La₅MgAl₄ in P4/mmm by DFT (r2SCAN) -> plasma frequency ω_p 2.41 eV, Fermi-surface rms average of v_F 3.22 ×10⁵ m/s, resistivity–mean free path product (ρλ) 32.8 ×10⁻¹⁶ Ω m², smallest principal plasma frequency 1.86 eV, ω_p,max 2.64 eV, ρ × λ (best axis) 27.9 ×10⁻¹⁶ Ω m²
AgS₂ in P2/c by DFT (r2SCAN) -> plasma frequency ω_p 1.17 eV, Fermi-surface rms average of v_F 2.75 ×10⁵ m/s, resistivity–mean free path product (ρλ) 106 ×10⁻¹⁶ Ω m², smallest principal plasma frequency 0.73 eV, ω_p,max 1.42 eV, ρ × λ (best axis) 74.6 ×10⁻¹⁶ Ω m²
Ag₈AlSn₂ in P1̄ by DFT (r2SCAN) -> plasma frequency ω_p 5.85 eV, Fermi-surface rms average of v_F 9.53 ×10⁵ m/s, resistivity–mean free path product (ρλ) 14.5 ×10⁻¹⁶ Ω m², smallest principal plasma frequency 5.24 eV, ω_p,max 6.48 eV, ρ × λ (best axis) 12.2 ×10⁻¹⁶ Ω m²
La2FeAgN in P4/mmm by DFT (r2SCAN) -> plasma frequency ω_p 3.15 eV, Fermi-surface rms average of v_F 3.36 ×10⁵ m/s, resistivity–mean free path product (ρλ) 18.4 ×10⁻¹⁶ Ω m², smallest principal plasma frequency 3.07 eV, ω_p,max 3.19 eV, ρ × λ (best axis) 17.1 ×10⁻¹⁶ Ω m²
Mg2Rh5B2Sb in P4/mbm by DFT (r2SCAN) -> plasma frequency ω_p 2.15 eV, Fermi-surface rms average of v_F 2.60 ×10⁵ m/s, resistivity–mean free path product (ρλ) 31.8 ×10⁻¹⁶ Ω m², smallest principal plasma frequency 2.08 eV, ω_p,max 2.18 eV, ρ × λ (best axis) 30.7 ×10⁻¹⁶ Ω m²
NiPdPt in Cmcm by DFT (r2SCAN) -> plasma frequency ω_p 5.17 eV, Fermi-surface rms average of v_F 4.21 ×10⁵ m/s, resistivity–mean free path product (ρλ) 9.93 ×10⁻¹⁶ Ω m², smallest principal plasma frequency 4.39 eV, ω_p,max 6.33 eV, ρ × λ (best axis) 6.69 ×10⁻¹⁶ Ω m²
Y2Sn3Sb in I41/amd by DFT (r2SCAN) -> plasma frequency ω_p 3.48 eV, Fermi-surface rms average of v_F 5.81 ×10⁵ m/s, resistivity–mean free path product (ρλ) 25.7 ×10⁻¹⁶ Ω m², smallest principal plasma frequency 2.64 eV, ω_p,max 3.84 eV, ρ × λ (best axis) 21.9 ×10⁻¹⁶ Ω m²
Mn₃Pt₄Ga in I4/mmm by DFT (r2SCAN) -> plasma frequency ω_p 3.91 eV, Fermi-surface rms average of v_F 6.52 ×10⁵ m/s, resistivity–mean free path product (ρλ) 22.2 ×10⁻¹⁶ Ω m², smallest principal plasma frequency 3.66 eV, ω_p,max 4.38 eV, ρ × λ (best axis) 17.9 ×10⁻¹⁶ Ω m²
PtAg₃ in P4/mmm by DFT (r2SCAN) -> plasma frequency ω_p 7.22 eV, Fermi-surface rms average of v_F 9.95 ×10⁵ m/s, resistivity–mean free path product (ρλ) 9.78 ×10⁻¹⁶ Ω m², smallest principal plasma frequency 6.44 eV, ω_p,max 7.59 eV, ρ × λ (best axis) 8.55 ×10⁻¹⁶ Ω m²
Sr3Pt2Zn3 in Cmcm by DFT (r2SCAN) -> plasma frequency ω_p 3.06 eV, Fermi-surface rms average of v_F 4.23 ×10⁵ m/s, resistivity–mean free path product (ρλ) 24.1 ×10⁻¹⁶ Ω m², smallest principal plasma frequency 2.32 eV, ω_p,max 3.57 eV, ρ × λ (best axis) 19.0 ×10⁻¹⁶ Ω m²
Ir₄Ga₈B in I4₁/acd by DFT (r2SCAN) -> plasma frequency ω_p 1.95 eV, Fermi-surface rms average of v_F 2.69 ×10⁵ m/s, resistivity–mean free path product (ρλ) 37.5 ×10⁻¹⁶ Ω m², smallest principal plasma frequency 1.34 eV, ω_p,max 2.20 eV, ρ × λ (best axis) 29.9 ×10⁻¹⁶ Ω m²
HfTa₂B₆ in P6/mmm by DFT (r2SCAN) -> plasma frequency ω_p 7.64 eV, Fermi-surface rms average of v_F 9.35 ×10⁵ m/s, resistivity–mean free path product (ρλ) 8.08 ×10⁻¹⁶ Ω m², smallest principal plasma frequency 7.55 eV, ω_p,max 7.83 eV, ρ × λ (best axis) 7.60 ×10⁻¹⁶ Ω m²
Ti₃Nb₂Pd in P4/mmm by DFT (r2SCAN) -> plasma frequency ω_p 3.59 eV, Fermi-surface rms average of v_F 2.92 ×10⁵ m/s, resistivity–mean free path product (ρλ) 12.1 ×10⁻¹⁶ Ω m², smallest principal plasma frequency 2.22 eV, ω_p,max 4.10 eV, ρ × λ (best axis) 9.42 ×10⁻¹⁶ Ω m²
Y₃Fe₆CoNi₂ in R3̄m by DFT (r2SCAN) -> plasma frequency ω_p 2.95 eV, Fermi-surface rms average of v_F 2.96 ×10⁵ m/s, resistivity–mean free path product (ρλ) 21.5 ×10⁻¹⁶ Ω m², degree of transport spin polarisation 68 %
ordered Mg₀.₅Zn₄.₅Ag in P6/mmm by DFT (r2SCAN) -> plasma frequency ω_p 7.55 eV, Fermi-surface rms average of v_F 12.2 ×10⁵ m/s, resistivity–mean free path product (ρλ) 11.1 ×10⁻¹⁶ Ω m², smallest principal plasma frequency 7.53 eV, ω_p,max 7.60 eV, ρ × λ (best axis) 10.4 ×10⁻¹⁶ Ω m²
NaZn₁₃ in Fm3̄c by DFT (r2SCAN) -> plasma frequency ω_p 3.82 eV, Fermi-surface rms average of v_F 9.13 ×10⁵ m/s, resistivity–mean free path product (ρλ) 31.2 ×10⁻¹⁶ Ω m²
YMg₃Pd₂ in P6/mmm by DFT (r2SCAN) -> plasma frequency ω_p 5.15 eV, Fermi-surface rms average of v_F 6.28 ×10⁵ m/s, resistivity–mean free path product (ρλ) 12.7 ×10⁻¹⁶ Ω m², smallest principal plasma frequency 4.61 eV, ω_p,max 6.10 eV, ρ × λ (best axis) 9.96 ×10⁻¹⁶ Ω m²
Ca4Mg3Zn2 in C2/m by DFT (r2SCAN) -> plasma frequency ω_p 3.79 eV, Fermi-surface rms average of v_F 4.89 ×10⁵ m/s, resistivity–mean free path product (ρλ) 17.8 ×10⁻¹⁶ Ω m², smallest principal plasma frequency 2.98 eV, ω_p,max 4.59 eV, ρ × λ (best axis) 14.0 ×10⁻¹⁶ Ω m²
SrCoIrGe₂ in I4̄m2 by DFT (r2SCAN) -> plasma frequency ω_p 3.34 eV, Fermi-surface rms average of v_F 5.29 ×10⁵ m/s, resistivity–mean free path product (ρλ) 24.4 ×10⁻¹⁶ Ω m², smallest principal plasma frequency 2.91 eV, ω_p,max 4.05 eV, ρ × λ (best axis) 18.8 ×10⁻¹⁶ Ω m²
La3Ru2Zn in P4/mmm by DFT (r2SCAN) -> plasma frequency ω_p 4.33 eV, Fermi-surface rms average of v_F 4.62 ×10⁵ m/s, resistivity–mean free path product (ρλ) 13.3 ×10⁻¹⁶ Ω m², smallest principal plasma frequency 3.17 eV, ω_p,max 4.80 eV, ρ × λ (best axis) 10.8 ×10⁻¹⁶ Ω m²
YbCo₃ in R3̄m by DFT (r2SCAN) -> plasma frequency ω_p 3.07 eV, Fermi-surface rms average of v_F 2.18 ×10⁵ m/s, resistivity–mean free path product (ρλ) 18.2 ×10⁻¹⁶ Ω m², smallest principal plasma frequency 2.69 eV, ω_p,max 3.24 eV, ρ × λ (best axis) 16.5 ×10⁻¹⁶ Ω m²
ZrTaOs in Imma by DFT (r2SCAN) -> plasma frequency ω_p 4.01 eV, Fermi-surface rms average of v_F 3.86 ×10⁵ m/s, resistivity–mean free path product (ρλ) 12.9 ×10⁻¹⁶ Ω m², smallest principal plasma frequency 3.33 eV, ω_p,max 4.52 eV, ρ × λ (best axis) 10.4 ×10⁻¹⁶ Ω m²
Ni3Sn-type UPt₃ by DFT (r2SCAN) -> plasma frequency ω_p 2.92 eV, Fermi-surface rms average of v_F 2.27 ×10⁵ m/s, resistivity–mean free path product (ρλ) 16.5 ×10⁻¹⁶ Ω m², smallest principal plasma frequency 2.44 eV, ω_p,max 3.70 eV, ρ × λ (best axis) 11.9 ×10⁻¹⁶ Ω m²; vs observed: plasma energy = 2.6 eV (roughly, without the carriers' low-frequency mass enhancement, at 1.2 K, from the optical conductivity's sum rule, on a polycrystal)
Ca₂PdSi₃ in P6/mmm by DFT (r2SCAN) -> plasma frequency ω_p 3.26 eV, Fermi-surface rms average of v_F 5.95 ×10⁵ m/s, resistivity–mean free path product (ρλ) 29.0 ×10⁻¹⁶ Ω m², smallest principal plasma frequency 2.89 eV, ω_p,max 3.88 eV, ρ × λ (best axis) 19.1 ×10⁻¹⁶ Ω m²
Ca₂Pd₄Sn₃Sb in P4̄m2 by DFT (r2SCAN) -> plasma frequency ω_p 4.66 eV, Fermi-surface rms average of v_F 6.68 ×10⁵ m/s, resistivity–mean free path product (ρλ) 16.1 ×10⁻¹⁶ Ω m², smallest principal plasma frequency 2.68 eV, ω_p,max 5.39 eV, ρ × λ (best axis) 11.9 ×10⁻¹⁶ Ω m²
ScRh₆SiP₃ in P6̄ by DFT (r2SCAN) -> plasma frequency ω_p 2.23 eV, Fermi-surface rms average of v_F 2.07 ×10⁵ m/s, resistivity–mean free path product (ρλ) 23.3 ×10⁻¹⁶ Ω m², smallest principal plasma frequency 2.00 eV, ω_p,max 2.62 eV, ρ × λ (best axis) 19.0 ×10⁻¹⁶ Ω m²
Zr₂TiNi in P4mm by DFT (r2SCAN) -> plasma frequency ω_p 3.40 eV, Fermi-surface rms average of v_F 2.73 ×10⁵ m/s, resistivity–mean free path product (ρλ) 12.4 ×10⁻¹⁶ Ω m², smallest principal plasma frequency 2.93 eV, ω_p,max 3.62 eV, ρ × λ (best axis) 11.2 ×10⁻¹⁶ Ω m²
AgAl₅ in P3̄m1 by DFT (r2SCAN) -> plasma frequency ω_p 8.63 eV, Fermi-surface rms average of v_F 11.3 ×10⁵ m/s, resistivity–mean free path product (ρλ) 8.04 ×10⁻¹⁶ Ω m², smallest principal plasma frequency 7.66 eV, ω_p,max 9.08 eV, ρ × λ (best axis) 7.38 ×10⁻¹⁶ Ω m²
Ba₂PtIn in Amm2 by DFT (r2SCAN) -> plasma frequency ω_p 3.06 eV, Fermi-surface rms average of v_F 3.78 ×10⁵ m/s, resistivity–mean free path product (ρλ) 22.1 ×10⁻¹⁶ Ω m², smallest principal plasma frequency 1.68 eV, ω_p,max 3.82 eV, ρ × λ (best axis) 15.9 ×10⁻¹⁶ Ω m²
Pt₅Au₃ in Pmmm by DFT (r2SCAN) -> plasma frequency ω_p 5.78 eV, Fermi-surface rms average of v_F 4.56 ×10⁵ m/s, resistivity–mean free path product (ρλ) 8.14 ×10⁻¹⁶ Ω m², smallest principal plasma frequency 5.05 eV, ω_p,max 6.51 eV, ρ × λ (best axis) 6.60 ×10⁻¹⁶ Ω m²
Ta₃Te₄Se₂ in C2/m by r2SCAN+rVV10 -> plasma frequency ω_p 2.28 eV, Fermi-surface rms average of v_F 3.82 ×10⁵ m/s, resistivity–mean free path product (ρλ) 39.3 ×10⁻¹⁶ Ω m², smallest principal plasma frequency 1.19 eV, ω_p,max 3.40 eV, ρ × λ (best axis) 18.9 ×10⁻¹⁶ Ω m²
Sc₄Si₂C in C2/m by DFT (r2SCAN) -> plasma frequency ω_p 2.48 eV, Fermi-surface rms average of v_F 3.16 ×10⁵ m/s, resistivity–mean free path product (ρλ) 27.6 ×10⁻¹⁶ Ω m², smallest principal plasma frequency 2.02 eV, ω_p,max 2.98 eV, ρ × λ (best axis) 20.2 ×10⁻¹⁶ Ω m²